First-principles data

crystal & space group & method & net magnetization [Bohr magnetons per atom] & measured \\
\hline
Co3Mn3Ti2O16 & Cm & r2SCAN+U & 0.00 & - \\
Fe$_3$Co$_5$ & Imm2 & r²SCAN & 2.26 & - \\
MnCo$_3$ & P$\bar{6}$m2 & r²SCAN & 2.21 & Co0.75Mn0.25 (alloy, Fm-3m): saturation moment per atom = 0.5 μB (magnetisation) \\
Na$_3$Zn$_2$RuO$_6$ & C2/m & r²SCAN & 0.00 & - \\